First-principles data

rhodium(III) sulfide (space group R3̄c, #167) by r2SCAN => V/N 16.3 Å³/atom; vs observed: Rh2S3 (Pbcn): volume 15.54 Å³/atom (diffraction)
Ni₅O₁₀Pt₂ (space group C2/m, #12) by r2SCAN+U => formation energy per atom -0.94 eV per atom